Within MACE-MPA-0 (machine-learned potential), RuCo$_{5}$Ni$_{4}$ (Pm) is found to have a heat of formation of 0.05 eV atom⁻¹.
Within rVV10, a free-standing 2D crystal of Mo4ReS8Se2 (Cm) (1-layer) is found to have a heat of formation of -0.68 eV atom⁻¹.
Within SevenNet-0 (machine-learned potential), BaSn2O3 (Pca21) (remark: doubtful: it relaxed to a cell whose proportions differ from the given one's by over 8%) is found to have a heat of formation of -1.86 eV atom⁻¹.
Within LDA, Cs2SiF6 (Fm-3m) is found to have a heat of formation of -3.40 eV atom⁻¹. Experimentally, Cs2SiF6 (Fm-3m) has a formation enthalpy of -2801 kJ/mol, or -3.226 eV/atom (298 K).
Within LDA, HfTiN2 (C2/m) (remark: doubtful: it includes the strain energy of another functional's geometry) is found to have a heat of formation of -2.38 eV atom⁻¹.
Y$_{4}$TaN$_{5}$ (I4) was studied in r2SCAN, where its heat of formation equals -1.79 eV atom⁻¹.
Within rVV10, ZrTe$_{2}$ (zirconium ditelluride) (R$\bar{3}$m) is found to have a heat of formation of -0.82 eV atom⁻¹. In experiments on ZrTe2 (P-3m1), the formation enthalpy is -294.1 kJ/mol (powder, 298.15 K, fluorine combustion calorimetry).
Mn$_{4}$Pd$_{5}$Ag (P4/mmm) was studied in r2SCAN (remark: not the ground state), where its heat of formation equals -0.42 eV atom⁻¹.
Within r2SCAN-L, MnCo$_{2}$Fe$_{3}$ (P$\bar{3}$m1) (remark: doubtful: it includes the strain energy of another functional's geometry) is found to have a heat of formation of 0.00 eV atom⁻¹.
Within r2SCAN+SOC, Ba$_{3}$In$_{2}$Ge$_{2}$ (Immm) (remark: doubtful: it includes the strain energy of another functional's geometry) is found to have a heat of formation of -0.66 eV atom⁻¹.
Within PBEsol, Ge$_{5}$Sb$_{3}$ (Pm$\bar{3}$m) is found to have a heat of formation of 0.16 eV atom⁻¹.
Rb$_{8}$K$_{4}$As$_{3}$P (Imm2) was studied in WC (remark: doubtful: it includes the strain energy of another functional's geometry), where its heat of formation equals -0.38 eV atom⁻¹.
A sheet of Ge3Te4 (R-3m) (1 layer) was studied in PET-OMat-S (machine-learned potential) (remark: doubtful: it includes the strain energy of another functional's geometry), where its heat of formation equals -0.03 eV atom⁻¹.
Within r2SCAN+D3(BJ), SrYCuSe3 (Cmcm) is found to have a heat of formation of -1.82 eV atom⁻¹.
WIr$_{5}$Al$_{4}$ (P4/mmm) was studied in r2SCAN+D3(BJ)+SOC (remark: doubtful: it includes the strain energy of another functional's geometry), where its heat of formation equals -0.85 eV atom⁻¹.
Within PET-OMAD-S (machine-learned potential), Sc$_{8}$P$_{4}$Se$_{3}$S (Fmm2) is found to have a heat of formation of -1.74 eV atom⁻¹.
LaTa$_{2}$Ru$_{3}$ (P4/mmm) was studied in PET-OMAD-S (machine-learned potential), where its heat of formation equals -0.37 eV atom⁻¹.
In$_{3}$Ga$_{2}$P$_{2}$Sb$_{3}$ (R3m) was studied in r2SCAN, where its heat of formation equals -0.21 eV atom⁻¹.
cubic calcium fluoride was studied in SG4 (remark: doubtful: it includes the strain energy of another functional's geometry), where its heat of formation equals -3.85 eV atom⁻¹. Measurements on CaF2 (Fm-3m) find a formation enthalpy of -290.3 kcal/mol.
Within TM, Mg$_{2}$CdZn$_{2}$Te$_{5}$ (I$\bar{4}$m2) (remark: doubtful: it includes the strain energy of another functional's geometry) is found to have a heat of formation of -0.52 eV atom⁻¹.
Within SCAN+rVV10, TbAgTe$_{2}$ (P$\bar{4}$2$_{1}$m) (remark: not the ground state; doubtful: it includes the strain energy of another functional's geometry) is found to have a heat of formation of -1.00 eV atom⁻¹.
MoIr$_{5}$ (C2/m) was studied in HSE06 (remark: doubtful: it includes the strain energy of another functional's geometry), where its heat of formation equals -0.22 eV atom⁻¹.
Sn$_{3}$GeSi$_{9}$C (Cm) was studied in HSE06, where its heat of formation equals 0.24 eV atom⁻¹.
Within PET-OMat-S (machine-learned potential), ScTiCo2 (P4/mmm) is found to have a heat of formation of -0.39 eV atom⁻¹.
BiTeS$_{2}$O (P4/nmm) was studied in HSE06 (remark: doubtful: it includes the strain energy of another functional's geometry), where its heat of formation equals -0.38 eV atom⁻¹.
MnCuO$_{2}$ (I4$_{1}$22) was studied in RPA@r2SCAN, where its heat of formation equals -1.25 eV atom⁻¹.
Au$_{4}$InSnSb$_{2}$ (I4/mmm) was studied in optB88-vdW (remark: doubtful: it includes the strain energy of another functional's geometry), where its heat of formation equals -0.03 eV atom⁻¹.
BaTiS4 (C2/c) was studied in SCAN+rVV10 (remark: doubtful: it includes the strain energy of another functional's geometry), where its heat of formation equals -1.58 eV atom⁻¹.
Within LDA, WRu3Si2 (P4/mmm) (remark: doubtful: it includes the strain energy of another functional's geometry) is found to have a heat of formation of -0.47 eV atom⁻¹.
Within PBEsol, BeHg$_{3}$Te$_{4}$ (Amm2) is found to have a heat of formation of -0.14 eV atom⁻¹.
Within BEEF-vdW, TiPd2Zn3 (P4mm) (remark: doubtful: it includes the strain energy of another functional's geometry) is found to have a heat of formation of -0.36 eV atom⁻¹.
Within PET-OMat-S (machine-learned potential), Ba$_{2}$Sr$_{8}$Mg (C2/m) is found to have a heat of formation of 0.03 eV atom⁻¹.